Computed values

crystal; symmetry; case; theory; remark; result; measured
VSeTe; -; 2D sheet, uniaxial strain of +3% parallel to the shortest primitive vector; PBEsol; doubtful: the gap is so narrow that the bands may be inverted; average electron effective mass 0.46 m_e; -
scandium(III) oxide; R3m, no. 160; -; PBEsol; -; volume 12.1 Å^3/atom; Sc2O3 (Ia-3): volume = 11.80 Å³/atom (diffraction)